formula, space group, functional, result, measured
RbCd2F6, P-31m, r2SCAN meta-GGA, μ_Cd 0.11 Bohr magnetons; μ_F 0.14 Bohr magnetons, -
Rh6PdPt5, Immm, r2SCAN meta-GGA, μ_Pd 0.17 Bohr magnetons, -
CsMgTiF6, Imma, r2SCAN+U, μ_Ti 0.72 Bohr magnetons, -
C14H10Au2CuN6, P21/c, r2SCAN+rVV10, μ_Cu 0.68 Bohr magnetons, -
PbMn3(BO3)4, R32, r2SCAN+U, μ_Mn 3.26 Bohr magnetons, -
Co2FeAl, P4/mmm, r2SCAN meta-GGA, μ_Co 1.33 Bohr magnetons; μ_Fe 3.00 Bohr magnetons; μ_Al -0.08 Bohr magnetons, "CoFe0.5Al0.5 (Pm-3m): ordered moment = 1.28 μB (film, 10 nm, for Co, 300 K, XMCD sum rules), ordered moment = 2.68 μB (film, 10 nm, for Fe, 300 K, XMCD sum rules)"
TiV2Co9, P4/mmm, r2SCAN meta-GGA, μ_Ti -0.55 Bohr magnetons; μ_V -1.17 Bohr magnetons, -
RbLi6NpO6, R-3m, r2SCAN meta-GGA, μ_Np 1.85 Bohr magnetons; μ_O -0.03 Bohr magnetons, -
K4Na2Fe(HF2)3F6, P2, r2SCAN+U, μ_Fe 4.08 Bohr magnetons, -
FrCr(CO3)2, R-3, r2SCAN+U, μ_Cr 2.47 Bohr magnetons, -
HgRhTeO6, C2/c, r2SCAN meta-GGA, μ_Rh 0.47 Bohr magnetons, -
Sr2PuS4, Pbam, r2SCAN+rVV10, μ_Pu 4.03 Bohr magnetons, -
Sr2ScIrO6, C2/m, r2SCAN meta-GGA, μ_Ir 0.83 Bohr magnetons, -
L12 Fe3Ni, -, r2SCAN meta-GGA, μ_Fe 2.94 Bohr magnetons; μ_Ni 0.76 Bohr magnetons, -
NpIr2B2C, I4/mmm, r2SCAN meta-GGA, μ_Np 3.31 Bohr magnetons; μ_Ir -0.06 Bohr magnetons; μ_C -0.09 Bohr magnetons, -
CrHfN2, I41/amd, r2SCAN meta-GGA, μ_Cr 2.61 Bohr magnetons; μ_Hf -0.07 Bohr magnetons, -